DFT results

VGaO4 (I41/amd, no. 141) by MS-PBEl (remark: doubtful: it includes the strain energy of another functional's geometry) => formation energy -1.92 eV atom⁻¹
AuAgSiSSe2 (P21, no. 4) by r²SCAN => formation energy -0.34 eV atom⁻¹
FeIrHfB2 (I-4m2, no. 119) by GGA-PBEsol => formation energy -0.68 eV atom⁻¹
RhCs2Cl2Br4 (I4/mmm, no. 139) by r²SCAN => formation energy -1.37 eV atom⁻¹
SnCu2Te3 (Cmc21, no. 36) by GGA-PBEsol => formation energy -0.08 eV atom⁻¹; vs experimental value: SnCu2Te3 (phase not stated): formation enthalpy -118.7 kJ/mol (298 K, EMF)
NbZnLaBaO6 (P1, no. 1) by r²SCAN (remark: doubtful: it includes the strain energy of another functional's geometry) => formation energy -3.05 eV atom⁻¹
Ce2O2Cl5 (Cmmm, no. 65) by HSE (remark: doubtful: it includes the strain energy of another functional's geometry) => formation energy -2.25 eV atom⁻¹
Li2GeO3 (Cmc21, no. 36) by PBEsol+D3(BJ) (remark: doubtful: it includes the strain energy of another functional's geometry) => formation energy -2.04 eV atom⁻¹
In2NiS4 (I-4, no. 82) by r²SCAN (remark: doubtful: it includes the strain energy of another functional's geometry) => formation energy -0.58 eV atom⁻¹
CrVB2 (Cm, no. 8) by r²SCAN => formation energy -0.65 eV atom⁻¹
Sc2SbTe (R-3m, no. 166) by LAK (remark: doubtful: it includes the strain energy of another functional's geometry) => formation energy -1.01 eV atom⁻¹
ordered Cd0.75Hg0.25Te (Pmm2, no. 25) by GGA-PBEsol => formation energy -0.33 eV atom⁻¹
In6PAs2Sb3 (Cm, no. 8) by HSE => formation energy -0.25 eV atom⁻¹
Mo2VSiN2 (P4mm, no. 99) by RPA@r²SCAN => formation energy -0.16 eV atom⁻¹
Zn2Ga2Co3 (R-3m, no. 166) by GGA-PBEsol => formation energy -0.12 eV atom⁻¹
MgTi3Ir2NiIn2 (Amm2) by HSE => formation energy -0.55 eV atom⁻¹
NiAs-type BiPt by TM => formation energy -0.23 eV atom⁻¹
NbVTiN3 (P3m1, no. 156) by MACE-MPA-0 (machine-learned potential) => formation energy -1.26 eV atom⁻¹
CsKMg2BiSb (Aem2) by AM05 (remark: doubtful: it includes the strain energy of another functional's geometry) => formation energy -0.57 eV atom⁻¹
PbH3F (Pnma, no. 62) by SCAN (remark: doubtful: it includes the strain energy of another functional's geometry) => formation energy -0.25 eV atom⁻¹
NbAs (I41md, no. 109) by GGA-PBEsol (remark: doubtful: it includes the strain energy of another functional's geometry) => formation energy -0.68 eV atom⁻¹
Ca3PbO4 (Pm-3m, no. 221) by GGA-PBEsol => formation energy -2.50 eV atom⁻¹
Ag4RuSc5 (P4/mmm, no. 123) by r²SCAN => formation energy -0.38 eV atom⁻¹
GaAl5PAs2Sb3 (Cm, no. 8) by SevenNet-0 (machine-learned potential) => formation energy -0.32 eV atom⁻¹
AuCu3-type Ga3Lu by r²SCAN-L (remark: doubtful: it includes the strain energy of another functional's geometry) => formation energy -0.44 eV atom⁻¹; vs experimental value: formation enthalpy -209 kJ/mol (high-temperature direct synthesis calorimetry)
MgLaPO (R-3m, no. 166) by WC (remark: doubtful: it includes the strain energy of another functional's geometry) => formation energy -2.13 eV atom⁻¹
Al3Co2Fe (I4/mmm, no. 139), ordered I4/mmm structure with 56% unlike-atom pairs by r²SCAN => formation energy -0.42 eV atom⁻¹
Ga7Sb3As4 (R3m, no. 160) by r²SCAN => formation energy -0.33 eV atom⁻¹
Cs5CoSeO2 (P4/mmm) by GGA-PBEsol => formation energy -1.07 eV atom⁻¹
Co7Rh (Fm-3m, no. 225) by PET-OMat-S (machine-learned potential) => formation energy 0.04 eV atom⁻¹
CuTaTe5 (Cmcm, no. 63) by rev-vdW-DF2 (remark: doubtful: it includes the strain energy of another functional's geometry) => formation energy -0.18 eV atom⁻¹
PdLa (P63/mmc, no. 194) by r²SCAN => formation energy -0.78 eV atom⁻¹; vs experimental value: PdLa (Cmcm): formation enthalpy -0.79 eV/atom (298 K, high temperature calorimetry)